Calculated properties

crystal & symmetry & functional & result & experiment \\
\hline
Ho$_{2}$NiSn$_{6}$ & Cmmm, No. 65 & r2SCAN & dimensionless electron–phonon coupling (EPC) strength λ 0.31; proportion of the total e-ph coupling strength λ carried by the three lowest-lying branches 14 %; superconducting critical temperature T$_{c}$ in the absence of 4f moments 0.00 K; anisotropic superconducting T$_{c}$ neglecting 4f magnetic moments 0.00 K; Sommerfeld constant γ including the electron-phonon factor (1 + λ) 8.6 mJ/(K² mol of formula units); density of states at the Fermi level for both spins 0.31 per eV per atom & - \\
Y4ZnTe3 & Cmmm & PBEsol+SOC & dimensionless electron–phonon coupling (EPC) strength λ 0.22; proportion of the total e-ph coupling strength λ carried by the three lowest-lying branches 25 %; SC transition temperature (Tc) 0.00 K; T$_{c}$ (anisotropic) 0.00 K; Sommerfeld constant γ including the electron-phonon factor (1 + λ) 8.6 mJ/(K² mol of formula units); density of states at the Fermi level for both spins 0.38 per eV per atom & - \\
La$_{2}$Ru$_{3}$RhSi$_{4}$ & P$\bar{4}$m2, No. 115 & r2SCAN & dimensionless electron–phonon coupling (EPC) strength λ 0.29; proportion of the total e-ph coupling strength λ carried by the three lowest-lying branches 17 %; SC transition temperature (Tc) 0.00 K; T$_{c}$ (anisotropic) 0.00 K; Sommerfeld constant γ including the electron-phonon factor (1 + λ) 13 mJ/(K² mol of formula units); density of states at the Fermi level for both spins 0.42 per eV per atom & - \\
BaPdGe$_{3}$ & I4mm, No. 107 & r2SCAN & dimensionless electron–phonon coupling (EPC) strength λ 0.47; proportion of the total e-ph coupling strength λ carried by the three lowest-lying branches 27 %; SC transition temperature (Tc) 0.76 K; T$_{c}$ (anisotropic) 0.80 K; McMillan superconducting critical temperature 0.86 K; Allen–Dynes T$_{c}$ 0.88 K & - \\
Hf$_{5}$Te$_{4}$ & I4/m, No. 87 & PBEsol & dimensionless electron–phonon coupling (EPC) strength λ 0.40; proportion of the total e-ph coupling strength λ carried by the three lowest-lying branches 30 %; SC transition temperature (Tc) 0.17 K; T$_{c}$ (anisotropic) 0.20 K; McMillan superconducting critical temperature 0.20 K; Allen–Dynes T$_{c}$ 0.21 K & - \\
FeNi$_{7}$ & Fm$\bar{3}$m, No. 225 & PBEsol & minority-spin electron-phonon coupling constant λ 0.30; spin-resolved λ$_{tr}$ for the minority channel 0.32 & - \\
LaPtGe & I4$_{1}$md, No. 109 & r2SCAN & dimensionless electron–phonon coupling (EPC) strength λ 0.95; proportion of the total e-ph coupling strength λ carried by the three lowest-lying branches 34 %; SC transition temperature (Tc) 5.8 K; T$_{c}$ (anisotropic) 6.5 K; McMillan superconducting critical temperature 6.0 K; Allen–Dynes T$_{c}$ 6.3 K & electron–phonon coupling constant 0.67 (tetragonal LaPtSi-type, ordered ternary variant of alpha-ThSi2, by McMillan's formula, specific heat and Tc), superconducting temperature 3.53 K (tI12 (LaPtSi type)) \\
Y$_{2}$AgAu$_{3}$Al$_{4}$ & P$\bar{4}$m2, No. 115 & PBEsol+SOC & dimensionless electron–phonon coupling (EPC) strength λ 0.41; proportion of the total e-ph coupling strength λ carried by the three lowest-lying branches 22 %; SC transition temperature (Tc) 0.25 K; T$_{c}$ (anisotropic) 0.26 K; McMillan superconducting critical temperature 0.30 K; Allen–Dynes T$_{c}$ 0.30 K & - \\